Calculated properties

## PuAgRbSe3 (space group Cmcm)
HSE results
calculated minimum direct band gap: 1.16 eV

## C-type ytterbium disilicate
r²SCAN results
calculated volume deformation potential of the minimum direct band gap: -1.06 eV
logarithmic volume derivative of the magnetic moment: -0.06
inverse volume compressibility: 154 GPa
measured: bulk modulus 141 GPa